Relaxed structures from a DFT study of interstitial Pt in HfZrO4 (Cmmm)

They can include metastable forms and reference structures, such as a clean host or a free molecule. Learned potentials proposed many of the starting structures, and made any amorphous part.

A periodic cell (Hf12O48PtZr12, charge -3, atomic moments summing to 0.7 μB), relaxed in r2SCAN with forces of up to 0.28 eV/Å left:
73
Lattice="6.855 -6.8707 0 -6.855 -6.8707 0 0 0 -9.7154" pbc="T T T"
Hf 0.02 -6.878 -9.694
O -2.065 -6.905 -9.588
O 4.762 -6.812 -9.65
O 1.366 -3.513 -9.625
O -1.353 -3.392 -9.647
O -1.319 -10.495 -9.525
O 0.108 -12.407 -8.066
Zr 0.128 -10.321 -8.092
O -3.449 -8.985 -8.131
O 3.409 -8.972 -8.099
O 0.024 -8.214 -8.104
Zr -3.509 -6.875 -8.081
Zr 3.376 -6.856 -8.1
O 0.031 -5.549 -8.074
O -3.473 -4.752 -8.085
O 3.426 -4.767 -8.13
Zr 0.003 -3.416 -8.07
O 0.034 -1.29 -8.123
Hf -3.362 -10.324 -6.518
O -1.282 -10.298 -6.508
O -2.12 -6.901 -6.516
Hf -0.056 -6.905 -6.474
O 2.06 -6.887 -6.465
O 4.746 -6.851 -6.518
Hf 6.837 -6.871 -6.484
Hf -3.351 -3.435 -6.456
O -1.317 -3.372 -6.45
O 1.413 -10.266 -6.439
O -4.788 -6.93 -6.417
O 1.389 -3.362 -6.428
O -0.18 -5.506 -5.052
O -3.225 -9.028 -4.966
O 0.006 -12.369 -4.92
Zr 3.426 -6.922 -4.877
O -3.378 -4.768 -4.906
O 3.407 -4.802 -4.938
O -0.174 -1.247 -4.908
Zr 0.069 -10.208 -4.837
O 3.428 -9.006 -4.826
O 0.044 -8.11 -4.802
Zr -3.401 -6.958 -4.818
Zr 0.088 -3.373 -4.75
O -1.361 -10.441 -3.379
Hf -0.025 -13.603 -3.273
O -2.001 -6.791 -3.28
O 4.764 -6.781 -3.28
O -4.747 -6.461 -3.299
Hf 0.141 -6.476 -3.26
O 1.159 -4.465 -3.286
Hf 3.413 -3.564 -3.264
O 1.309 -10.28 -3.186
O 2.138 -6.934 -3.224
Hf -3.469 -3.552 -3.222
O -1.383 -3.454 -3.234
Pt -5.046 -8.614 -2.586
O 0.047 -8.089 -1.661
O -0.077 -12.333 -1.622
Zr -0.331 -10.107 -1.603
O 3.464 -9.006 -1.636
Zr -3.206 -6.938 -1.607
Zr 3.52 -6.929 -1.613
O -3.353 -4.782 -1.565
O 3.438 -4.805 -1.603
Zr 0.07 -3.42 -1.644
O -2.522 -9.157 -1.519
O -0.182 -5.527 -1.458
O -0.296 -1.222 -1.524
O 1.323 -10.239 -0.076
Hf 0.01 -13.644 -0.026
Hf -3.425 -10.287 -0.042
Hf 3.426 -10.305 -0.009
O -4.75 -6.853 -0.04
O 2.096 -6.879 -0.042

A periodic cell (Hf12O48PtZr12, charge +1, atomic moments summing to 0.9 μB), relaxed in r2SCAN with forces of up to 0.12 eV/Å left:
73
Lattice="6.855 -6.8707 0 -6.855 -6.8707 0 0 0 -9.7154" pbc="T T T"
O 1.365 -10.334 -9.705
O 2.142 -6.88 -9.711
O 1.359 -3.509 -9.661
O 0.038 -12.445 -8.09
Zr -0.02 -10.334 -8.091
O -3.118 -8.974 -8.088
O 3.465 -8.965 -8.11
Pt -5.105 -8.603 -8.102
O 0.031 -8.239 -8.092
Zr 3.516 -6.871 -8.112
Zr -3.176 -6.695 -8.147
O -0.067 -5.647 -8.115
O 3.458 -4.76 -8.112
O -3.29 -4.687 -8.087
Zr -0.182 -3.638 -8.056
O -0.236 -1.361 -8.114
O -1.332 -10.384 -6.457
O 1.355 -10.325 -6.491
Hf 3.405 -10.248 -6.457
O 2.132 -6.87 -6.497
O -4.717 -6.825 -6.541
O -2.012 -6.845 -6.455
O 4.806 -6.836 -6.457
Hf 3.421 -3.519 -6.453
Hf 0.005 -13.708 -6.447
Hf 0.078 -6.931 -6.449
O 1.324 -3.742 -6.424
O -1.357 -3.457 -6.41
Zr 0.014 -10.336 -4.852
O -3.447 -8.987 -4.905
O 3.449 -8.966 -4.856
O 0.051 -8.233 -4.858
Zr -3.383 -6.866 -4.873
O -3.425 -4.752 -4.875
O 0.069 -1.359 -4.901
O 0.032 -12.454 -4.836
Zr 3.446 -6.863 -4.849
O 0.013 -5.601 -4.837
O 3.485 -4.757 -4.816
Zr 0.047 -3.486 -4.832
O -4.737 -6.891 -3.266
O -2.044 -6.886 -3.269
Hf -3.394 -3.442 -3.251
Hf -3.398 -10.253 -3.241
O -1.322 -10.284 -3.238
O 1.378 -10.334 -3.25
Hf 0.035 -6.892 -3.236
O 2.119 -6.871 -3.237
O 4.819 -6.92 -3.248
O -1.314 -3.447 -3.216
O 1.379 -3.443 -3.221
Hf 0.039 -0.081 -3.245
O 0.011 -12.447 -1.671
Zr -3.406 -6.848 -1.655
O 3.463 -4.751 -1.651
Zr 0.051 -10.342 -1.638
O -3.428 -8.975 -1.586
O 3.445 -8.972 -1.629
O 0.047 -8.238 -1.631
Zr 3.482 -6.869 -1.635
O 0.067 -5.582 -1.612
O -3.373 -4.733 -1.649
Zr 0.026 -3.467 -1.613
O 0.089 -1.346 -1.581
O -2.001 -6.877 -0.077
O -4.682 -6.592 -0.061
Hf -3.363 -10.367 -0.04
O -1.309 -10.37 -0.03
Hf 3.418 -10.273 -0.038
Hf 0.091 -6.956 -0.03
Hf -6.779 -6.814 -0.034
O 4.83 -6.822 -0.03
O -1.346 -3.488 -0.032

A periodic cell (Hf12O48PtZr12, charge +4), relaxed in r2SCAN with forces of up to 0.16 eV/Å left:
73
Lattice="6.855 -6.8707 0 -6.855 -6.8707 0 0 0 -9.7154" pbc="T T T"
O -1.313 -10.296 -9.653
O 2.009 -6.981 -9.662
O 1.396 -3.329 -9.663
O -2.138 -6.886 -9.65
O 0.03 -5.498 -8.195
O 3.371 -4.81 -8.191
O 0.047 -12.439 -8.098
Zr 0.131 -10.42 -8.13
O 3.465 -9 -8.074
Zr 3.456 -6.936 -8.12
Zr -3.584 -6.763 -8.131
O -3.495 -4.742 -8.096
Zr -0.052 -3.372 -8.124
O -0.063 -1.309 -8.072
O -3.208 -8.996 -7.827
O -0.237 -8.18 -7.826
O -1.364 -10.561 -6.462
O 1.357 -10.272 -6.462
Pt -1.723 -8.591 -6.463
O -4.811 -6.905 -6.463
Hf 6.809 -6.884 -6.462
O 4.752 -6.798 -6.461
O 2.114 -6.749 -6.463
O -2.088 -6.626 -6.46
Hf 0.151 -6.48 -6.462
Hf 3.253 -3.82 -6.461
O 1.288 -3.561 -6.464
O -1.349 -3.505 -6.463
Hf -3.407 -3.421 -6.463
O -3.21 -8.993 -5.104
O -0.24 -8.18 -5.093
O 3.463 -9 -4.851
O -0.063 -1.308 -4.852
O 0.049 -12.439 -4.825
Zr 0.13 -10.419 -4.793
Zr 3.452 -6.938 -4.802
Zr -3.588 -6.758 -4.795
O -3.495 -4.741 -4.827
Zr -0.052 -3.37 -4.804
O 0.032 -5.496 -4.727
O 3.359 -4.809 -4.733
O -1.314 -10.296 -3.27
O 2.007 -6.982 -3.26
O -2.14 -6.886 -3.274
O 1.395 -3.322 -3.261
Hf -3.376 -10.3 -3.196
O 1.363 -10.249 -3.2
O -4.815 -6.935 -3.198
Hf -0.076 -6.883 -3.198
O 4.726 -6.862 -3.18
Hf 6.791 -6.889 -3.189
Hf -3.387 -3.421 -3.189
O -1.323 -3.444 -3.179
O -0.013 -12.417 -1.604
Zr -0.029 -10.305 -1.603
O -3.364 -8.982 -1.604
O 3.436 -8.975 -1.604
O -0.087 -8.2 -1.604
Zr -3.414 -6.878 -1.604
Zr 3.308 -6.893 -1.603
O -0.018 -5.585 -1.604
O -3.437 -4.766 -1.606
O 3.418 -4.724 -1.608
Zr 0.096 -3.421 -1.606
O -0.033 -1.335 -1.603
Hf -3.376 -10.305 -0.012
O 1.365 -10.25 -0.008
O -4.814 -6.935 -0.009
Hf -0.073 -6.881 -0.012
O 4.727 -6.863 -0.029
Hf 6.792 -6.889 -0.019
Hf -3.386 -3.424 -0.02
O -1.323 -3.444 -0.03

A periodic cell (Hf12O48PtZr12, charge +3, atomic moments summing to 0.9 μB), relaxed in r2SCAN with forces of up to 0.19 eV/Å left:
73
Lattice="6.855 -6.8707 0 -6.855 -6.8707 0 0 0 -9.7154" pbc="T T T"
Hf -6.813 -6.888 -9.712
O -2.043 -6.824 -9.676
O 4.799 -6.841 -9.706
Hf 3.413 -3.444 -9.698
O -1.364 -10.422 -9.647
O 2.115 -6.862 -9.643
O 1.34 -3.478 -9.639
O -0.01 -8.274 -8.183
O 0.047 -12.458 -8.06
Zr 0.079 -10.396 -8.1
O -3.358 -8.96 -8.138
O 3.493 -9.017 -8.086
Zr 3.556 -6.991 -8.117
Zr -3.462 -6.83 -8.109
O -3.423 -4.76 -8.055
Zr -0.103 -3.396 -8.11
O -0.038 -1.338 -8.084
O 0.005 -5.615 -7.977
O 3.257 -4.767 -7.821
O -1.256 -10.187 -6.455
Hf -0.163 -7.222 -6.494
Hf -6.825 -6.89 -6.455
O -4.765 -6.925 -6.454
O 4.799 -6.872 -6.457
O 1.378 -10.281 -6.443
Hf -3.224 -9.983 -6.408
O 2.08 -7.148 -6.449
O -2.131 -7.017 -6.445
Pt 1.731 -5.169 -6.446
O -1.332 -3.466 -6.438
Hf -3.417 -3.446 -6.44
O 1.389 -3.189 -6.445
O 0.209 -5.567 -5.065
O 3.463 -4.725 -4.918
O 0.034 -12.445 -4.842
Zr 0.072 -10.375 -4.789
O 3.506 -9 -4.81
O -0.03 -8.247 -4.761
Zr 3.571 -6.942 -4.78
Zr -3.468 -6.815 -4.799
O -3.435 -4.749 -4.834
Zr -0.088 -3.342 -4.781
O -0.026 -1.317 -4.81
O -3.378 -8.933 -4.717
O 2.124 -6.86 -3.256
O -2.027 -6.784 -3.25
O 1.35 -3.471 -3.254
O -1.344 -10.382 -3.22
O 1.356 -10.321 -3.175
Hf -6.813 -6.86 -3.179
O -4.745 -6.88 -3.178
Hf 0.052 -6.888 -3.207
O 4.806 -6.861 -3.176
O -1.334 -3.494 -3.19
Hf 3.43 -3.471 -3.189
Hf -3.432 -3.448 -3.181
O 0.025 -12.428 -1.585
Zr -0.051 -10.328 -1.581
O -3.404 -9.022 -1.562
O 3.442 -8.99 -1.583
O 0.016 -8.185 -1.621
Zr -3.337 -6.879 -1.599
Zr 3.404 -6.879 -1.588
O 0.067 -5.56 -1.609
O -3.412 -4.78 -1.594
O 3.399 -4.773 -1.576
Zr 0.063 -3.453 -1.594
O 0.025 -1.344 -1.595
O 1.359 -10.325 -0.003
O -4.746 -6.887 -0.006
Hf 0.036 -6.867 -0.002
Hf -3.43 -3.474 -0.003
O -1.336 -3.477 -0.003

A periodic cell (Hf12O48PtZr12, charge +2), relaxed in r2SCAN with forces of up to 0.13 eV/Å left:
73
Lattice="6.855 -6.8707 0 -6.855 -6.8707 0 0 0 -9.7154" pbc="T T T"
O 1.272 -10.447 -9.712
O -1.362 -10.345 -9.677
O -4.688 -6.779 -9.676
O 4.807 -6.643 -9.688
O -1.363 -3.728 -9.709
Hf 3.433 -3.482 -9.673
O 1.349 -3.445 -9.671
Pt -1.705 -1.748 -9.695
Hf -3.611 -3.719 -9.606
O -0.183 -1.361 -8.323
O 0.068 -12.421 -8.059
O -3.407 -9.038 -8.073
O 0.019 -8.211 -8.088
Zr -3.345 -6.967 -8.057
O 0.044 -5.596 -8.059
O 3.367 -4.804 -8.06
Zr -0.033 -10.29 -8.03
O 3.147 -9.078 -8.012
Zr 3.327 -6.934 -8.042
O -3.422 -4.844 -7.966
Zr 0.076 -3.567 -8.027
O -4.782 -6.977 -6.5
O 4.771 -6.946 -6.51
Hf 6.849 -6.871 -6.475
O -1.354 -3.427 -6.497
O 1.324 -10.36 -6.417
O -1.351 -10.323 -6.437
Hf 3.406 -10.316 -6.412
O -2.057 -6.901 -6.443
Hf 0.011 -6.926 -6.428
O 2.09 -6.881 -6.407
Hf 3.436 -3.498 -6.441
O 1.34 -3.433 -6.439
O -0.005 -12.455 -4.905
Zr -3.443 -6.908 -4.857
O -0.015 -1.344 -4.879
Zr 0.027 -10.321 -4.818
O -3.426 -9.009 -4.848
O 3.455 -9.013 -4.795
O 0.012 -8.218 -4.827
Zr 3.502 -6.906 -4.838
O -0.014 -5.559 -4.848
O -3.411 -4.772 -4.771
O 3.455 -4.799 -4.825
Zr -0.059 -3.449 -4.835
O -4.739 -6.864 -3.259
O 1.351 -3.473 -3.268
Hf 0.035 -0.039 -3.264
Hf -3.428 -10.3 -3.246
O -1.357 -10.322 -3.23
O 1.366 -10.25 -3.174
O -2.063 -6.903 -3.236
Hf 0.005 -6.859 -3.233
O 2.103 -6.928 -3.235
O 4.793 -6.928 -3.174
Hf -3.409 -3.487 -3.2
O -1.331 -3.41 -3.165
O 0.007 -12.38 -1.709
O 0.293 -1.272 -1.662
Zr -0.07 -10.258 -1.617
O -3.435 -9.016 -1.588
O -0.005 -8.188 -1.6
Zr -3.386 -6.935 -1.643
Zr 3.361 -6.787 -1.645
O 0.081 -5.552 -1.617
O -3.487 -4.805 -1.614
O 3.397 -4.76 -1.614
Zr 0.112 -3.421 -1.63
O 3.627 -8.997 -1.354
Hf 0.192 -13.506 -0.068
O -2.054 -6.879 0.001
Hf 0.006 -6.872 -0.002
O 2.092 -6.907 -0.001

A periodic cell (Hf12O48PtZr12, charge +1, atomic moments summing to 0.9 μB), relaxed in r2SCAN with forces of up to 0.12 eV/Å left:
73
Lattice="6.855 -6.8707 0 -6.855 -6.8707 0 0 0 -9.7154" pbc="T T T"
O -1.301 -10.336 -9.688
O -2.077 -6.88 -9.682
O 4.771 -6.836 -9.636
O 0.016 -12.455 -8.088
Zr 0.072 -10.345 -8.087
O -3.41 -8.975 -8.067
O 3.175 -8.984 -8.085
O 0.021 -8.25 -8.085
Zr -3.46 -6.88 -8.067
O 0.122 -5.657 -8.064
O -3.403 -4.77 -8.067
O 3.347 -4.698 -8.09
Zr 0.232 -3.649 -8.124
Pt -1.694 -1.743 -8.066
O 0.291 -1.37 -8.062
Zr 3.23 -6.705 -8.032
O -1.311 -10.346 -6.472
O -2.087 -6.888 -6.465
O -1.305 -3.522 -6.515
Hf -0.019 -13.694 -6.427
O 1.362 -10.382 -6.433
Hf -3.365 -10.284 -6.425
Hf -0.036 -6.967 -6.433
O 2.055 -6.886 -6.386
O -4.774 -6.832 -6.433
O 4.738 -6.604 -6.402
Hf -3.438 -3.507 -6.422
O 1.399 -3.497 -6.433
O 3.481 -8.985 -4.876
O -0.011 -5.592 -4.851
O -0.034 -1.356 -4.88
O 0.043 -12.457 -4.79
Zr 0.005 -10.352 -4.823
O -3.391 -8.982 -4.832
O 0.006 -8.248 -4.832
Zr -3.426 -6.878 -4.827
Zr 3.461 -6.859 -4.809
O -3.413 -4.761 -4.809
O 3.426 -4.743 -4.813
Zr 0.03 -3.479 -4.849
Hf -3.406 -10.324 -3.211
O -1.323 -10.346 -3.211
O 1.376 -10.293 -3.224
Hf 3.452 -10.263 -3.22
O -4.764 -6.933 -3.213
O -2.064 -6.88 -3.224
Hf 0.02 -6.902 -3.226
O 2.1 -6.899 -3.193
O 4.792 -6.899 -3.196
O -1.324 -3.455 -3.241
O 1.369 -3.456 -3.246
Hf 0.016 -0.092 -3.216
O 0.024 -12.465 -1.626
Zr 0.043 -10.348 -1.609
O -3.394 -8.976 -1.607
O 3.502 -8.997 -1.557
O 0.002 -8.243 -1.606
Zr -3.394 -6.871 -1.613
Zr 3.438 -6.876 -1.589
O 0.044 -5.612 -1.625
O -3.434 -4.767 -1.645
O 3.477 -4.762 -1.586
Zr 0.007 -3.497 -1.63
O -0.016 -1.37 -1.562
O 1.412 -3.467 -0.051
O 1.388 -10.391 -0.003
Hf -3.351 -10.257 -0.005
Hf -6.808 -6.851 -0.014
Hf -0.024 -6.942 -0.014
O 2.067 -6.858 -0.006
O -4.752 -6.848 -0.004
O -1.27 -3.754 -0.041
Hf -3.366 -3.527 -0.009

A periodic cell (Hf12O48PtZr12), relaxed in r2SCAN with forces of up to 0.19 eV/Å left:
73
Lattice="6.855 -6.8707 0 -6.855 -6.8707 0 0 0 -9.7154" pbc="T T T"
Pt -1.785 -8.616 -8.291
O -3.749 -8.982 -8.167
O 0.187 -8.234 -8.161
O 0.056 -12.524 -8.088
Zr 0.078 -10.506 -8.067
O 3.423 -8.96 -8.112
Zr 3.352 -6.867 -8.108
Zr -3.562 -6.696 -8.064
O -0.024 -5.577 -8.098
O 3.416 -4.759 -8.099
O -3.517 -4.679 -8.089
Zr 0.037 -3.468 -8.107
O -0.03 -1.374 -8.113
Hf -3.377 -10.322 -6.485
O 1.354 -10.315 -6.469
Hf 3.449 -10.246 -6.458
O -4.824 -6.882 -6.456
Hf -0.09 -6.869 -6.478
O 2.029 -6.863 -6.483
O 4.731 -6.869 -6.49
O -1.342 -3.464 -6.49
O 1.355 -3.481 -6.478
Hf -0.064 -0.084 -6.456
O -1.317 -10.646 -6.379
O -2.146 -6.562 -6.382
O -3.378 -8.955 -4.914
O 3.425 -8.948 -4.868
O -0.09 -8.246 -4.918
Zr 3.373 -6.834 -4.87
O 3.361 -4.734 -4.852
Zr 0.017 -3.498 -4.87
O -0.036 -1.385 -4.867
O 0.036 -12.495 -4.841
Zr 0.004 -10.378 -4.842
Zr -3.466 -6.82 -4.839
O 0.028 -5.602 -4.845
O -3.505 -4.707 -4.842
Hf -3.431 -10.241 -3.265
Hf -0.034 -6.971 -3.26
O 4.744 -6.867 -3.261
O -1.357 -3.468 -3.263
O -1.355 -10.336 -3.239
O 1.342 -10.294 -3.225
Hf 3.416 -10.278 -3.245
O -4.807 -6.903 -3.227
O -2.109 -6.868 -3.239
O 2.046 -6.945 -3.25
O 1.341 -3.39 -3.25
Hf -0.025 -0.054 -3.245
O 0.014 -12.482 -1.653
O 0.021 -5.58 -1.706
O 3.371 -4.758 -1.705
O -3.479 -4.722 -1.654
Zr -0.001 -10.364 -1.611
O -3.402 -8.978 -1.597
O 3.425 -8.96 -1.611
O -0.075 -8.226 -1.587
Zr 3.407 -6.859 -1.641
Zr -3.462 -6.846 -1.613
Zr -0.023 -3.476 -1.644
O -0.034 -1.374 -1.611
O -1.332 -10.638 -0.069
Hf -0.044 -6.804 -0.059
O -2.125 -6.557 -0.072
Hf 3.419 -3.528 -0.056
O 1.348 -10.352 -0.003
Hf 3.436 -10.282 -0.028
O 4.74 -6.859 -0.006
O -4.813 -6.845 -0.01
O 2.051 -6.814 -0.035
O -1.351 -3.474 -0.006
O 1.329 -3.539 -0.043
Hf -0.048 -0.053 -0.028

A periodic cell (Hf12O48PtZr12, charge -2), relaxed in r2SCAN with forces of up to 0.13 eV/Å left:
73
Lattice="6.855 -6.8707 0 -6.855 -6.8707 0 0 0 -9.7154" pbc="T T T"
O 1.371 -10.278 -9.709
O 1.31 -3.369 -9.689
O -1.385 -9.97 -9.644
O 4.715 -7.256 -9.589
O -4.771 -7.11 -9.564
O -3.435 -4.775 -8.154
O 3.404 -4.772 -8.172
Zr -0.016 -10.338 -8.142
O 3.345 -9.031 -8.056
O 0.014 -8.177 -8.088
Zr -3.374 -6.897 -8.117
Zr 3.373 -6.905 -8.131
O -0.036 -5.54 -8.139
Zr -0.045 -3.409 -8.101
O 0.06 -12.426 -8.041
O -3.457 -9.013 -8.042
O -0.028 -1.339 -8.021
O -1.372 -10.352 -6.528
O 1.314 -10.31 -6.497
O -2.059 -6.887 -6.501
O 2.044 -6.865 -6.492
O -4.773 -6.842 -6.483
Hf -0.002 -6.841 -6.5
O 4.744 -6.834 -6.503
Hf -3.479 -3.499 -6.496
O -1.387 -3.461 -6.494
O 1.321 -3.487 -6.489
Hf 3.402 -3.521 -6.503
Hf 6.847 -6.868 -6.443
O -3.402 -9.025 -4.956
Zr -0.065 -10.281 -4.908
O 3.396 -9.024 -4.922
O -0.032 -8.165 -4.89
Zr -3.4 -6.914 -4.882
Zr 3.384 -6.894 -4.876
O -0.041 -5.529 -4.86
O -3.432 -4.789 -4.854
Zr -0.029 -3.384 -4.879
O -0.049 -1.315 -4.852
O -0.058 -12.393 -4.809
O 3.431 -4.776 -4.832
O -4.813 -7.134 -3.46
O 4.727 -7.098 -3.375
O 1.368 -10.304 -3.35
Hf -3.428 -10.229 -3.267
O -1.346 -10.142 -3.309
O 2.041 -6.89 -3.268
Hf -0.076 -6.849 -3.255
Hf -3.391 -3.423 -3.283
O 1.323 -3.374 -3.31
Hf -0.055 -13.676 -3.157
O -2.155 -6.847 -3.205
O -1.342 -3.437 -3.243
O 1.049 -12.68 -1.684
Zr 0.184 -10.262 -1.693
O 3.356 -8.997 -1.666
O -3.514 -8.94 -1.651
O 0.019 -8.191 -1.657
Zr 3.458 -6.882 -1.662
Zr -3.801 -6.758 -1.666
O 3.101 -4.7 -1.707
O -0.018 -5.541 -1.631
O -3.372 -4.717 -1.635
Zr 0.059 -3.443 -1.646
O -0.049 -1.36 -1.626
Pt -1.505 -11.999 -0.985
O -2.138 -6.858 -0.062
Hf 3.466 -10.261 -0.012
Hf -3.481 -10.198 -0.02
Hf -6.829 -6.887 -0.002
Hf -0.072 -6.896 -0.023
O 2.047 -6.878 -0.042
O -1.342 -3.42 -0.029

A periodic cell (Hf12O48PtZr12, charge -3, atomic moments summing to 0.7 μB), relaxed in r2SCAN with forces of up to 0.13 eV/Å left:
73
Lattice="6.855 -6.8707 0 -6.855 -6.8707 0 0 0 -9.7154" pbc="T T T"
O -4.821 -6.916 -9.668
O 1.312 -3.519 -9.668
O 1.341 -10.275 -9.628
O -2.11 -6.751 -9.628
O 2.063 -6.697 -9.557
O -3.407 -9.019 -8.155
O -0.065 -8.21 -8.172
O -0.037 -5.562 -8.157
O -0.063 -12.437 -8.11
Zr -0.108 -10.321 -8.127
O 3.433 -8.967 -8.136
Zr -3.464 -6.887 -8.089
Zr 3.503 -6.861 -8.125
O -3.431 -4.755 -8.099
O 3.491 -4.777 -8.091
Zr -0.072 -3.479 -8.131
O -0.049 -1.348 -8.132
O 1.293 -10.272 -6.562
Hf 0.025 -6.88 -6.554
O -1.374 -10.276 -6.461
Hf 3.362 -10.272 -6.505
Hf -6.812 -6.9 -6.493
O -4.779 -6.938 -6.463
O -2.074 -6.944 -6.458
O 2.106 -6.91 -6.525
O 4.808 -6.909 -6.478
O 1.303 -3.454 -6.546
O -1.388 -3.432 -6.494
Hf 3.396 -3.442 -6.511
O -3.637 -4.8 -5.079
O 0.111 -8.174 -4.972
O -0.044 -5.517 -4.981
O 0.011 -12.427 -4.93
Zr 0.038 -10.267 -4.877
O -3.595 -9.055 -4.936
Zr 3.478 -6.961 -4.867
O 3.418 -4.805 -4.942
Zr -0.017 -3.403 -4.91
O -0.032 -1.315 -4.858
O 3.457 -9.068 -4.83
Zr -3.368 -6.935 -4.773
O 2.042 -6.737 -3.422
O -1.335 -10.642 -3.349
O 1.407 -10.388 -3.316
O -4.837 -6.862 -3.263
Hf -0.035 -6.741 -3.298
O -2.293 -5.846 -3.318
Hf -3.298 -3.828 -3.289
O 1.321 -3.53 -3.321
Hf 3.393 -3.546 -3.293
Hf -0.067 -13.653 -3.247
O 4.711 -6.903 -3.21
O -1.301 -3.383 -3.249
Pt -1.643 -8.523 -2.539
O 3.463 -9.089 -1.687
O 3.338 -4.846 -1.659
O 0.01 -1.309 -1.657
O 0.037 -12.401 -1.607
Zr 0.211 -10.233 -1.643
O 0.915 -8.027 -1.57
Zr 3.064 -7.071 -1.636
Zr -3.409 -6.874 -1.647
O 0 -5.506 -1.633
Zr 0.094 -3.386 -1.641
O -3.795 -9.099 -1.549
O -3.641 -4.774 -1.492
O -1.349 -10.36 -0.068
Hf -0.054 -6.916 -0.095
O 4.714 -6.938 -0.097
Hf 3.415 -3.538 -0.051
O -1.347 -3.439 -0.075
Hf 6.811 -6.871 -0.035
Hf -3.421 -3.431 -0.009

A periodic cell (Hf12O48PtZr12, charge -3, atomic moments summing to 0.8 μB), relaxed in r2SCAN with forces of up to 0.20 eV/Å left:
73
Lattice="6.855 -6.8707 0 -6.855 -6.8707 0 0 0 -9.7154" pbc="T T T"
O 1.315 -10.386 -9.694
O 4.853 -6.993 -9.707
O -4.727 -6.841 -9.693
O -1.407 -3.348 -9.709
Pt 1.715 -5.203 -9.22
O -0.005 -12.514 -8.129
Zr -0.075 -10.447 -8.086
O -3.383 -8.943 -8.065
O -0.025 -8.288 -8.067
Zr 3.491 -6.878 -8.101
Zr -3.345 -6.783 -8.085
O -3.404 -4.713 -8.131
Zr -0.041 -3.478 -8.103
O -0.329 -5.658 -7.972
O 3.78 -4.693 -7.975
O 3.599 -8.99 -7.922
O -0.146 -1.366 -7.928
O 1.375 -10.374 -6.521
Hf -3.395 -10.282 -6.473
O -4.785 -6.854 -6.519
Hf -0.013 -6.947 -6.474
O 2.07 -6.889 -6.481
Hf 6.82 -6.859 -6.461
Hf -3.375 -3.501 -6.462
O 1.379 -3.47 -6.488
O -1.288 -10.289 -6.386
O -2.12 -6.94 -6.39
O 4.767 -6.831 -6.361
O -1.319 -3.528 -6.364
O 0.044 -5.607 -4.856
O 3.402 -4.754 -4.853
O 0.039 -12.431 -4.834
Zr 0.126 -10.332 -4.844
O -3.447 -8.974 -4.841
O 3.389 -9.004 -4.838
O 0.039 -8.254 -4.843
Zr -3.529 -6.899 -4.844
Zr 3.378 -6.879 -4.812
O -3.447 -4.802 -4.836
Zr 0.072 -3.48 -4.81
O 0.054 -1.355 -4.838
O -1.277 -10.316 -3.285
O -2.132 -6.911 -3.284
O 1.391 -10.374 -3.176
Hf -3.37 -10.303 -3.243
O -4.801 -6.854 -3.18
Hf -0.04 -6.922 -3.243
Hf 6.784 -6.896 -3.213
O 2.044 -6.825 -3.151
O 4.737 -6.823 -3.241
Hf -3.339 -3.466 -3.214
O -1.29 -3.536 -3.247
O 1.401 -3.538 -3.152
O 3.587 -8.944 -1.78
O -0.129 -1.413 -1.77
O -3.4 -8.936 -1.663
O -0.007 -8.291 -1.664
O -0.282 -5.667 -1.705
O 3.72 -4.691 -1.702
Zr -0.018 -10.461 -1.607
Zr -3.399 -6.771 -1.612
O 0.017 -12.535 -1.547
Zr 3.382 -6.777 -1.493
O -3.428 -4.694 -1.546
Zr 0.061 -3.582 -1.492
O -1.353 -10.256 -0.012
Hf -3.446 -10.185 -0.03
Hf 3.327 -9.947 -0.007
O 2.244 -7.82 -0.008
Hf 0.012 -7.054 -0.027
O -2.06 -6.968 -0.01
O 1.233 -2.561 -0.004
Hf 0.112 -0.394 -0.005

A periodic cell (Hf12O48PtZr12, charge -4), relaxed in r2SCAN with forces of up to 0.23 eV/Å left:
73
Lattice="6.855 -6.8707 0 -6.855 -6.8707 0 0 0 -9.7154" pbc="T T T"
O -1.269 -10.236 -9.687
O -2.116 -6.892 -9.652
Hf -0.037 -6.761 -9.676
O 2.03 -6.837 -9.706
Pt 5.22 -8.486 -8.96
O 0.04 -12.372 -8.077
Zr 0.126 -10.255 -8.079
O -3.34 -9.077 -8.125
O 0.032 -8.174 -8.092
Zr -3.776 -7.048 -8.085
Zr 3.483 -6.86 -8.077
O -3.51 -4.822 -8.117
Zr 0.245 -3.304 -8.077
O 1.047 -1.133 -8.056
O 0.063 -5.522 -8.042
O 3.072 -9.069 -7.944
O 3.196 -4.75 -7.919
Hf -0.057 -0.091 -6.588
O -1.329 -10.307 -6.522
O -2.122 -6.919 -6.534
Hf -0.02 -6.858 -6.476
Hf -3.41 -3.549 -6.51
O -1.323 -3.546 -6.48
O 1.332 -10.389 -6.387
Hf -3.4 -10.286 -6.442
O 2.044 -6.907 -6.374
O -4.789 -6.706 -6.279
O 4.757 -6.694 -6.334
O 1.362 -3.352 -6.335
O -0.036 -12.435 -4.891
Zr -0.058 -10.365 -4.86
O 3.477 -9.01 -4.883
O -0.037 -8.219 -4.854
Zr -3.346 -6.857 -4.86
O -0.062 -1.338 -4.901
O -3.398 -8.957 -4.85
Zr 3.408 -6.884 -4.799
O -0.032 -5.563 -4.826
O -3.363 -4.775 -4.825
O 3.436 -4.737 -4.817
Zr -0.092 -3.448 -4.845
O 1.311 -10.348 -3.279
Hf -6.814 -6.87 -3.294
O -4.73 -6.887 -3.25
O 1.314 -3.401 -3.272
O -1.37 -10.289 -3.216
Hf 3.408 -10.314 -3.247
O -2.028 -6.892 -3.219
Hf 0.072 -6.899 -3.216
O 2.091 -6.922 -3.187
O 4.804 -6.937 -3.173
O -1.36 -3.39 -3.181
Hf 3.38 -3.394 -3.215
O 3.26 -4.785 -1.795
O -0.033 -12.385 -1.701
O 3.204 -9.037 -1.72
O 0.012 -5.546 -1.654
O -3.388 -4.776 -1.662
O 0.149 -1.298 -1.706
Zr 0.003 -10.268 -1.632
O -3.371 -9.045 -1.554
O -0.015 -8.181 -1.583
Zr -3.338 -6.927 -1.592
Zr 0.053 -3.383 -1.595
Zr 3.54 -6.936 -1.452
O -4.783 -6.702 -0.174
O 1.433 -3.499 -0.051
Hf -0.003 -13.627 -0.025
O 1.348 -10.359 -0.047
O 4.574 -5.785 -0.001
Hf 3.582 -3.813 0.001
O -1.301 -3.732 -0.045
Hf -3.427 -3.437 -0.038
